{"formula": "hexagonal Al3As2P(10-10) slab", "sg": "P63mc, hexagonal", "case": "10.3 Å film", "xc": "vdW-DF-cx", "remark": "doubtful: it includes the strain energy of another functional's geometry", "surface formation energy [J m⁻²]": 0.87}
{"formula": "trigonal C2ScSe2Y3(11-20) slab", "sg": "P3m1, trigonal", "case": "9.1 Å film", "xc": "r²SCAN", "surface formation energy [J m⁻²]": 1.40}
{"formula": "tetragonal zinc aluminum selenide (ZnAl2Se4)", "sg": "I-42m, tetragonal", "experiment": "ZnAl2Se4 (I-4): volume = 23.58 Å³/atom (diffraction)", "xc": "PBEsol", "average volume per atom [Å3/atom]": 23.4}
{"formula": "monoclinic HfSe2Te2Ti", "sg": "Cm, monoclinic", "case": "free-standing 2D crystal, 3 layers", "xc": "PBEsol", "calculated VBM–CBM gap [eV]": 0.00}
{"formula": "CoAgCu", "sg": "C2/m", "xc": "PBEsol", "incompressibility [GPa]": 157}
{"formula": "tetragonal Mn4Nb5W(110) slab", "sg": "P4/mmm, tetragonal", "case": "4.3 Å film", "xc": "r2SCAN+rVV10", "electronic density of states near the Fermi level (within about 0.2 eV) [states/eV per atom]": 1.155}
{"formula": "hexagonal In3Pd2Sc3(10-10) slab", "sg": "P-62m, hexagonal", "case": "19.2 Å film", "xc": "HISS", "calculated VBM–CBM gap [eV]": 0.00}
{"formula": "monoclinic Cd3S3Te2Zn2", "sg": "Cm, monoclinic", "case": "substitutional Hg impurity at the Cd site (HgCd) (site 2 of 3), 1 in 9", "xc": "PBEsol", "substitution energy [eV]": 0.78}
{"formula": "monoclinic As3S2TeY6", "sg": "C2/m, monoclinic", "xc": "LDA", "electronic density of states near the Fermi level (within about 0.4 eV) [states/eV per atom]": 0.338}
{"formula": "orthorhombic Co2Fe3MnNi4", "sg": "Pmm2, orthorhombic", "xc": "r²SCAN", "net magnetic moment μ [Bohr magnetons per atom]": 1.89}
{"formula": "cubic strontium nickel molybdate", "experiment": "Sr2NiMoO6 (I4/m): ordered moment = 1.92 μB (for Ni, 2 K, neutron powder diffraction)", "xc": "LDA", "largest local spin magnetic moment μ_spin [Bohr magnetons]": 1.565}
{"formula": "trigonal C3Nb4TaV", "sg": "P3m1, trigonal", "case": "substitutional N impurity at the C site (N_C) (next to 3 Nb and 3 V), 1 in 12", "xc": "PBEsol", "substitution energy [eV]": -1.53}
{"formula": "tetragonal In5ScZr4", "sg": "P4/mmm, tetragonal", "xc": "PBEsol", "electronic density of states near the Fermi level (within about 0.4 eV) [states/eV per atom]": 0.710}
{"formula": "orthorhombic CaMo2O4", "sg": "Cmcm, orthorhombic", "case": "neutral native O interstitial (O_i), 42-atom cell, from the pure elements", "xc": "r²SCAN", "formation enthalpy [eV]": -1.04}
{"formula": "rhombohedral Al4IrNi2Ru(11-20) slab", "sg": "R-3m, rhombohedral", "case": "4.1 Å film", "xc": "HSE06", "work function Φ [eV]": 4.83}
{"formula": "trigonal CoMo2Ni2Si4(11-20) slab", "sg": "P-3m1, trigonal", "case": "7.5 Å film", "xc": "HSEsol", "calculated VBM–CBM gap [eV]": 0.00}